First-principles data

At the HSE level, cobalt sulfarsenide in No. 31 shows a calculated band gap of 0.81 eV. Experimentally, CoAsS (cobaltite, Pca21) has a band gap of 0.5 eV.
At the r²SCAN+rVV10 level, Ba2InN in Pm (no spin) shows a formation energy of -0.61 eV/atom.
According to RPBE, the (211) surface of B2 NiAl in Pm-3m has an adsorption energy of CO by RPBE of -1.28 eV.
According to r²SCAN+rVV10, the (111) surface of Zr2MoRh in Fm-3m has a surface energy of 2.60 J/m2.
At the VASP (PBEsol with hybrid band edges) level, 4H-SiC, doped with 10^17.2 cm⁻³ Al, grown at 2000 °C with anion share 0.5 and 10^−1 bar of hydrogen, annealed at 1200 °C (remark: hydrogen from H2 or its compound with the anion, whichever gives it the lower chemical potential) shows a log10 of the holes per cm³ of 15.31, a log10 of the compensating charge per cm³ of 14.88, a log10 of the solubility per cm³ of 20.01 and a supersaturation of -1.85 eV.
According to r²SCAN, La2NdAl6 in P6/mmm (remark: 4f levels left out) has a calculated band gap of 0.00 eV.
At the VASP (PBEsol with hybrid band edges) level, GaAs with 9% GaSb, doped with 10^18.05 cm⁻³ Zn, grown at 675 °C with anion share 0.83 and 10^−1 bar of hydrogen, annealed at 400 °C shows a log10 of the holes per cm³ of 17.99, a log10 of the solubility per cm³ of 19.96 and a supersaturation of -0.745 eV.
At the GGA-PBEsol level, Th2RuPdPb in No. 26 shows a formation energy of -0.61 eV/atom.
According to our DFT code (PBEsol), Si: the Si(001) surface with 1 Br, 1 Cl and 2 H added, structure b53600 has an energy from the start of -2.09 eV.
According to HSE06 (33% exact exchange in cubic BN) defect energies in mass action, diamond (C), doped with 10^19 cm⁻³ B, grown at 1700 °C (remark: in holes, at the solubility limit) has a log10 of the doping limit per cm³ of 18.43.
At the a Pourbaix diagram (r²SCAN+rVV10, with tabulated energies of ions and oxides) level, LiCuO2 in No. 12 (pH: 7) shows a driving force to decompose in water at pH 7 and 1.23 V of 0.21 eV per atom, a share of its atoms other than O and H that dissolve or leave as gas at pH 7 and 1.23 V of 50 % and a volume of the solids with oxygen that it turns into at pH 7 and 1.23 V, over its own of 0.6.
According to r²SCAN, Pd5GaP in No. 123 has a volume of 14.8 Å³/atom.